DFT results

Task: estimate the RPBE result for WC-type molybdenum mononitride.
Answer: density of states within about 0.2 eV of the Fermi level 0.572 states/eV per atom and mean Fermi velocity 6.022 10⁵ m/s

Q: What does GGA-PBEsol give for MgPbO3 (space group R3c)?
A: The elastic constant C33 is 185.3 GPa, the elastic constant C44 is 68.38 GPa, the Poisson's ratio (Hill average) is 0.274, the longitudinal speed of sound in a polycrystal is 5.325 km/s, the transverse speed of sound in a polycrystal is 2.973 km/s and the elastic Debye temperature is 429.1 K.

Task: estimate the r2SCAN+D3(BJ) result for NbW2ReS8 (space group Pmm2) (-2.4% biaxial strain in the (010) plane, other dimensions held).
Answer: mean distance to the nearest neighbour 2.391 Å, shortest distance from W to its first shell of neighbours 2.390 Å and longest distance from W to its first shell of neighbours 2.406 Å

Q: What does GGA-PBEsol give for FePdB2 (space group Pmc2_1)?
A: The volume is 8.9 Å³ per atom.

Q: What does bond-order (force field) give for CdZn2Te3 (space group C2221)?
A: The volume is 29.5 Å³ per atom.

Task: estimate the GGA-PBEsol result for Li4SrN2 (space group I4_1/amd) (-1.5% (001) biaxial strain, out-of-plane dimension fixed).
Answer: mean distance to the nearest neighbour 2.037 Å, shortest distance from Li to its first shell of neighbours 1.869 Å and longest distance from Li to its first shell of neighbours 2.195 Å

Q: What does revPBE give for Co2PtNiAl4 (space group P4/mmm)?
A: The density of states within about 0.2 eV of the Fermi level is 0.430 states/eV per atom.

Q: What does GGA-PBEsol give for CuPt-ordered GaAlAs2 (space group R3m)?
A: The formation energy is -0.37 eV per atom.

Task: estimate the GGA-PBE result for AuGaAl (space group F-43m).
Answer: formation energy -0.35 eV per atom

Q: What does GGA-PBEsol give for Sr2TiRuO6 (space group P4/mmm) (-1.5% (001) biaxial strain)?
A: The volume is 11.6 Å³ per atom.

Task: estimate the SevenNet-l3i5 (machine-learned potential) result for MnCoPd3Pt3 (space group P-4m2).
Answer: volume 15.0 Å³ per atom

Task: estimate the GGA-PBEsol result for PbSiO3 (space group Pm-3m) (+2.25% shear strain between [001] and [110]).
Answer: mean distance to the nearest neighbour 2.005 Å, shortest distance from O to its first shell of neighbours 1.856 Å and longest distance from O to its first shell of neighbours 1.856 Å

Task: estimate the GGA-PBEsol result for GeSiO4 (space group Cmmm) (at 6 GPa).
Answer: lowest optical phonon at the zone centre (negative if imaginary) 172.7 cm⁻¹ and mean electronic relative permittivity 3.825

Task: estimate the GGA-PBE result for MnFe2Co (space group Pmmm) (remark: doubtful).
Answer: density of states within about 0.2 eV of the Fermi level 0.943 states/eV per atom

Task: estimate the vdW-DF-cx result for Mg2PCl (space group R3m) (remark: doubtful: the gap is so narrow that the bands may be inverted).
Answer: hole mass (harmonic mean over directions) 0.350 m_e

Q: What does GGA-PBE give for HfWC2 (space group P4/mmm)?
A: The density is 14.13 g/cm³ and the mean distance to the nearest neighbour is 2.236 Å.

Task: estimate the GGA-PBE result for wurtzite magnesium oxide (+2.25% (0001) biaxial strain, out-of-plane dimension fixed).
Answer: mean distance to the nearest neighbour 2.025 Å, shortest distance from O to its first shell of neighbours 2.025 Å and longest distance from O to its first shell of neighbours 2.030 Å

Task: estimate the r²SCAN result for Heusler TiCo2Sn (space group Fm-3m) (remark: doubtful).
Answer: density of states within about 0.2 eV of the Fermi level 0.209 states/eV per atom and spin polarisation near the Fermi level 99.02 %

Task: estimate the GGA-PBE result for Hf3N2O3 (space group Cmcm) (under uniaxial strain of -0.75% in the [100] direction).
Answer: electron effective mass 0.88 electron masses

Task: estimate the PBE+D3(BJ) result for TiMoS4 (space group P-6m2) (+1.5% (0001) biaxial strain) (remark: doubtful).
Answer: density of states within about 0.2 eV of the Fermi level 0.236 states/eV per atom

Task: estimate the DFT-LDA result for Cs2SnPbCl6 (space group P4/mmm) (at 8 GPa).
Answer: calculated band gap 0.00 eV

Task: estimate the MACE-MPA-0+D3(BJ) (machine-learned potential) result for InAlO3 (space group C2/m).
Answer: formation energy -2.40 eV per atom

Q: What does GGA-PBEsol give for B2NAs (space group P3m1) (remark: without LO-TO splitting)?
A: The highest zone-center phonon is 950 cm⁻¹.

Q: What does SevenNet-l3i5 (machine-learned potential) give for Sc2V2IrCu (space group P4/mmm)?
A: The lowest optical phonon at the zone centre (negative if imaginary) is 67.42 cm⁻¹.

Task: estimate the r²SCAN result for AlIn3O6 (space group R3) (remark: doubtful: it includes the strain energy of another functional's geometry).
Answer: formation energy -2.19 eV per atom

Q: What does GGA-PBE give for Fe3Co2Mn (space group P4/mmm) (-2% (001) biaxial strain)?
A: The lattice constant a is 2.774 Å, the lattice constant c is 8.747 Å, the density is 8.393 g/cm³, the mean distance to the nearest neighbour is 2.440 Å, the shortest distance from Mn to its first shell of neighbours is 2.438 Å and the longest distance from Mn to its first shell of neighbours is 2.438 Å.

Q: What does DFT-LDA give for NbSSe (space group P-6m2) (under uniaxial strain of -1.5% in the [0001] direction)?
A: The energy relative to the unstrained cell is 1.020 meV/atom and the uniaxial stress, positive in tension is -1.198 GPa.

Q: What does GGA-PBE give for Cd3Zn3Se2Te4 (space group P3m1) (+3% uniaxial strain along [1-100])?
A: The mean transverse strain is -0.871 %.

Task: estimate the GGA-PBEsol result for ilmenite lithium niobate (+2.4% (0001) biaxial strain) (remark: without LO-TO splitting).
Answer: highest zone-center phonon 754 cm⁻¹
Experimentally, unstrained LiNbO3 (R-3) has a highest zone-centre phonon of 738 cm⁻¹ (powder, Raman scattering).

Q: What does MACE-MPA-0 (machine-learned potential) give for Mg2SnSiN4 (space group C2)?
A: The formation energy is -0.77 eV per atom.

Task: estimate the PET-OMat-S (machine-learned potential) result for HfTiGeSi3 (space group C2) (-1.6% (010) biaxial strain).
Answer: volume 15.4 Å³ per atom

Task: estimate the GGA-PBE result for SiO2 (space group P6222).
Answer: calculated smallest direct gap 5.729 eV
In the lab, SiO2 (P42/mnm) shows an optical gap of 8.75 eV (single crystal, 290 K, optical absorption threshold).